{"formula": "BaIrGe3", "sg": "P4/nmm", "case": "neutral Ba vacancy, Ba-rich", "xc": "r²SCAN", "formation energy [eV]": 3.56}
{"formula": "Li₂LaGeN₃", "sg": "C2/m, No. 12", "xc": "HSE", "theoretical band gap [eV]": 2.79}
{"formula": "Ti3SnO8", "sg": "P2", "case": "(10-1) surface", "xc": "r2SCAN+rVV10", "remark": "a learned potential puts a cut that couldn't be used 0.43 J/m² lower", "semilocal electron affinity [eV]": 5.77, "semilocal ionisation energy [eV]": 8.64}
{"formula": "ZnIn₂(P₂S₆)₂", "sg": "P2/c, No. 13", "xc": "r2SCAN+rVV10", "net magnetic moment [μB per atom]": 0.00}
{"formula": "Ca₂MgGeS₄", "sg": "P3m1, No. 156", "xc": "r²SCAN", "binding energy of a hydrogen-like donor [meV]": 13.9, "orbital radius of a hydrogen-like donor [Å]": 30.0, "static permittivity that screens a point charge": 16.9}
{"formula": "Cu₄SiP₈", "sg": "I4₁/a, No. 88", "xc": "HSE", "theoretical band gap [eV]": 1.96}
{"formula": "Hf₅AgSn₃", "sg": "P6₃/mcm, No. 193", "xc": "r²SCAN", "net magnetic moment [μB per atom]": 0.00}
{"formula": "Ca7Mn8AsTe8O48", "sg": "P1", "xc": "r2SCAN+U", "remark": "the magnetic order is undecided", "largest atomic moment [μB]": 3.31, "magnetisation [T]": 0.01, "lead of parallel spins over the best other order [meV per magnetic atom]": -1.5}
{"formula": "ZnGeF₆", "sg": "R3̄, No. 148", "xc": "r²SCAN", "formation energy [eV per atom]": -2.65}
{"formula": "CsOs₁₂Si₁₀Sb₂", "sg": "P4/mmm, No. 123", "xc": "r²SCAN", "volume [Å³ per atom]": 15.9}
{"formula": "CaHfW₂N₆", "sg": "C2/c, No. 15", "xc": "HSE", "formation energy [eV per atom]": -0.91}
{"formula": "Cr₂(CN₂)₃", "sg": "R3̄c, No. 167", "xc": "r²SCAN", "shear modulus [GPa]": 48, "Young's modulus [GPa]": 125}
{"formula": "YVO3", "sg": "Pnma", "xc": "r²SCAN", "shear modulus [GPa]": 92, "Young's modulus [GPa]": 239}
{"formula": "ordered ZnTe₀.₂₅Se₀.₂₅S₀.₅", "sg": "I4̄, No. 82", "xc": "r²SCAN", "net magnetic moment [μB per atom]": 0.00}
{"formula": "Ni6RuZn", "sg": "I41/amd", "xc": "r²SCAN", "density [g/cm³]": 9.56, "energy above competing phases [meV/atom]": 45, "cohesive energy [eV/atom]": 4.48, "states at Fermi level [per eV per atom]": 0.66}
{"formula": "Rb₂MoO₄", "sg": "Fd3̄m, No. 227", "xc": "r2SCAN+rVV10", "volume [Å³ per atom]": 19.1, "measured": "Rb2MoO4 (C2/m): volume 20.24 Å³/atom (diffraction)"}
{"formula": "hexagonal Nd(OH)₃", "xc": "r²SCAN", "bulk modulus [GPa]": 72}
{"formula": "ordered Mg₀.₈Cd₀.₂O", "sg": "C2/m, No. 12", "xc": "G0W0 with the Bethe-Salpeter equation (from r2SCAN)", "remark": "estimated for the indirect exciton, with the direct one at 5.45 eV", "theoretical optical gap by G0W0 and the Bethe-Salpeter equation [eV]": 4.94}
{"formula": "VCrP", "sg": "Pnma, No. 62", "case": "(210) surface plane", "xc": "RPBE", "adsorption energy of N by RPBE [eV]": -1.35}
{"formula": "KIrS₂", "sg": "P3̄m1, No. 164", "case": "(101̄1) surface plane", "xc": "r²SCAN", "surface energy [J/m²]": 0.68}
{"formula": "Ba₂Ga₆Sn₉Sb₂", "sg": "F4̄3m, No. 216", "case": "(110) surface plane", "xc": "r2SCAN+rVV10", "remark": "perhaps lowered by a distortion", "surface energy [J/m²]": 0.85}
{"formula": "Ba2Mg4Mn2Rh3Pd4", "sg": "Cm", "xc": "r2SCAN+rVV10", "volume [Å³ per atom]": 20.4}
{"formula": "Ni2PdTe2", "sg": "P21/m", "xc": "r²SCAN", "density [g/cm³]": 8.40, "energy above competing phases [meV/atom]": 33, "cohesive energy [eV/atom]": 3.80, "states at Fermi level [per eV per atom]": 0.71}
{"formula": "Bi12ZnO20", "sg": "I23", "xc": "r²SCAN", "remark": "with most of the surface rearranged", "elongation of the equilibrium shape": 1, "flatness of the equilibrium shape": 1, "mean surface energy of the equilibrium shape [J/m²]": 0.34, "formation energy of a 5 nm particle [eV per atom]": -1.178, "sphericity of the equilibrium shape": 0.97}
{"formula": "RuSiAsP", "sg": "Pnma, No. 62", "case": "(301) surface plane", "xc": "GGA-PBEsol", "surface energy [J/m²]": 1.56}
{"formula": "Al₂GeSe", "sg": "R3̄m, No. 166", "xc": "r²SCAN", "formation energy [eV per atom]": -0.26}
{"formula": "Cu₂MgSiSe₃S", "sg": "Cm, No. 8", "xc": "r²SCAN", "density [g/cm³]": 4.43, "energy above competing phases [meV/atom]": 20, "cohesive energy [eV/atom]": 3.78}
{"formula": "chalcopyrite LiAlTe₂", "case": "(101) surface plane, against: water", "xc": "band alignment (HSE06, as a correction to r2SCAN+rVV10)", "remark": "from the mean of two faces 0.9 eV apart; about 0.3 eV more on a face of like energy", "margin for making oxygen at pH 7 by HSE06 [eV]": 0.59, "limiting margin for splitting neutral water by HSE06 at the most stable face [eV]": 0.59}
{"formula": "Sr₇Sb₂O₁₂", "sg": "R32, No. 155", "xc": "r²SCAN", "formation energy [eV per atom]": -2.68}
{"formula": "CrC₇O₅NHF₂", "sg": "P1̄, No. 2", "xc": "HSE", "theoretical least direct gap [eV]": 4.61}
{"formula": "KTa₃Si₆N₁₂", "sg": "P6̄2m, No. 189", "xc": "r²SCAN", "mean surface energy of the equilibrium shape [J/m²]": 0.81, "share of the equilibrium shape on its main form of face [%]": 71, "flatness of the equilibrium shape": 4.48, "elongation of the equilibrium shape": 1, "sphericity of the equilibrium shape": 0.63, "formation energy of a 5 nm particle [eV per atom]": -1.101}
{"formula": "Rb2CoTe3O12", "sg": "Pmna", "xc": "r2SCAN+U", "net magnetic moment [μB per atom]": 0.00}